Computed values

When BiInO3 (Pnma) (+2% biaxial strain in the (001) plane) is calculated with PBE+D3, the calculated direct gap E_g,dir is 2.325 eV. When CrFeZnIn (P4mm) (on the lattice of CrFeZnAl) is calculated with PBE+rVV10L, the DOS(E_F) is 0.815 states/eV per atom, the average band velocity magnitude at E_F is 2.006 10⁵ m/s, the spin polarization near the Fermi level is -52.72 % and the largest atomic spin magnetic moment is 2.558 μ_B. We ran PET-OMat-S (machine-learned potential) on V4W4SnSi3 (P-43m) and found that its formation enthalpy is 0.66 eV per atom. We ran DFT-LDA on HgZnS2 (P3m1) (-3% biaxial strain in the (0001) plane) and found that its cell parameter a is 3.789 Å, its c-axis lattice parameter is 33.45 Å, its mass density is 6.590 g cm⁻³, its nearest-neighbor distance averaged over all atoms is 2.348 Å, its minimum first-shell distance around Hg is 2.434 Å and its largest Hg–ligand distance in the first coordination shell is 2.500 Å. We ran DFT (PBEsol) on MgZn2S2Se (P3m1) and found that its cell volume per atom is 21.4 A^3/atom. We ran MACE-MPA-0 (machine-learned potential) on inverse perovskite Ba3PbO (Pm-3m) and found that its bulk elastic modulus is 35 GPa. When FePtNi6 (Pmm2) is calculated with PET-OMat-S (machine-learned potential), the formation enthalpy is -0.05 eV per atom. We ran MS2 on ZnSiN2 (R3m) (at 10 GPa) and found that its cell volume per atom is 9.9 A^3/atom. We ran DFT (PBEsol) on CuCoPtNi (Pmmm) and found that its cell volume per atom is 11.9 A^3/atom. When SrTi2ZrO6 (P4/mmm) (at 4 GPa) is calculated with DFT (PBE), the cell volume per atom is 11.6 A^3/atom. When Sn2FeNbO6 (P4/mmm) is calculated with SevenNet-0 (machine-learned potential) (remark: not the ground state), the softest optical mode frequency at q = 0 (negative if unstable) is -200.7 1/cm. We ran r2SCAN+rVV10 on PbSc2TiO6 (R32) (at 6 GPa) and found that its directionally averaged hole effective mass (harmonic mean) is 3.539 m_0. We ran PBE+D3(BJ) on AuAlO2 (P4/mmm) and found that its cell volume per atom is 12.6 A^3/atom. When Pd2Si (P63/mmc) is calculated with r2SCAN meta-GGA, the D(E) averaged from about 0.2 eV below to about 0.2 eV above E_F is 0.411 states/eV per atom. When α-LiGaO2 (R-3m) is calculated with DFT (PBEsol), the cell volume per atom is 8.9 A^3/atom. Experiment gives LiGaO2 (Pna21) a volume of 10.75 Å³/atom (diffraction). We ran DFT (PBEsol) on BaCd2S3 (Cmmm) and found that its cell volume per atom is 27.2 A^3/atom. We ran AM05 on Co2ZrPt2 (I4/mmm) (remark: doubtful: it includes the strain energy of another functional's geometry) and found that its formation enthalpy is -0.30 eV per atom. We ran r2SCAN meta-GGA on ScAlN2 (R-3m) (+2% uniaxial strain along [11-20]) (remark: doubtful) and found that its conduction-band effective mass is 0.39 m_0. We ran MACE-MPA-0 (machine-learned potential) on Cu2MnGaSe4 (I-4) (-0.5% uniaxial strain along [001]) and found that its cell volume per atom is 22.8 A^3/atom. We ran Tersoff (force field) on Ge3Si (P3m1) (+4.5% shear strain between [0001] and [11-20]) (remark: without LO-TO splitting) and found that its highest Γ-point phonon frequency is 435 1/cm. We ran WC on HfTiC2 (P4/mmm) and found that its D(E) averaged from about 0.2 eV below to about 0.2 eV above E_F is 0.153 states/eV per atom and its average band velocity magnitude at E_F is 5.255 10⁵ m/s. We ran DFT (PBEsol) on body-centered cubic V (+1.5% biaxial strain in the (110) plane) and found that its mass density is 6.475 g cm⁻³, its nearest-neighbor distance averaged over all atoms is 2.540 Å, its minimum first-shell distance around V is 2.540 Å, its largest V–ligand distance in the first coordination shell is 2.601 Å and its lattice strain perpendicular to the (110) planes is -2.083 %. Measurements on unstrained V (bcc, Im-3m) find a density of 6.09 g/cm³ (293 K). We ran DFT (PBEsol) on Sc2InGaO6 (P-6m2) (at 1.5 GPa) and found that its cell parameter a is 3.394 Å, its c-axis lattice parameter is 11.82 Å, its mass density is 5.215 g cm⁻³, its nearest-neighbor distance averaged over all atoms is 2.023 Å, its minimum first-shell distance around O is 1.905 Å and its largest O–ligand distance in the first coordination shell is 2.176 Å. We ran DFT-LDA on WVS3Se (P3m1) and found that its net magnetization is 0.00 μ_B/atom. We ran PET-OMat-S (machine-learned potential) on high quartz (SiO2) and found that its cell volume per atom is 14.0 A^3/atom. As measured, it has a volume of 13.23 Å³/atom (diffraction). When a freestanding sheet of NbMoSe2Te2 (-1.5% biaxial strain in its plane) is calculated with DFT (PBEsol), the D(E) averaged from about 0.2 eV below to about 0.2 eV above E_F is 0.453 states/eV per atom, the ΔE vs. the undeformed cell is 3.157 meV/atom and the average in-plane stress σ_2D (+ tensile, − compressive) is -0.781 N/m. We ran optB88-vdW on VHfSiN (R3m) and found that its D(E) averaged from about 0.2 eV below to about 0.2 eV above E_F is 0.619 states/eV per atom and its average band velocity magnitude at E_F is 3.279 10⁵ m/s. We ran DFT (PBE) on a freestanding sheet of SnSb2Te4 (-1.5% biaxial strain in its plane) and found that its E_vac − E_CBM is 4.09 eV. We ran DFT (PBE) on ScSn2BiO6 (Imm2) (-3% biaxial strain in the (001) plane) and found that its cell parameter a is 5.803 Å, its lattice constant b is 8.022 Å, its c-axis lattice parameter is 6.547 Å, its mass density is 6.400 g cm⁻³, its nearest-neighbor distance averaged over all atoms is 2.069 Å and its minimum first-shell distance around O is 1.955 Å. We ran DFT-LDA on MgWO4 (I41/amd) and found that its directionally averaged hole effective mass (harmonic mean) is 3.087 m_0. When MgCd2Zn2Te5 (Imm2) (-1% biaxial strain in the (001) plane) is calculated with DFT (PBEsol), the conduction-band effective mass is 0.09 m_0. We ran MACE-MPA-0 (machine-learned potential) on BaSrCaMgGe2O8 (P3m1) and found that its softest optical mode frequency at q = 0 (negative if unstable) is -167.1 1/cm.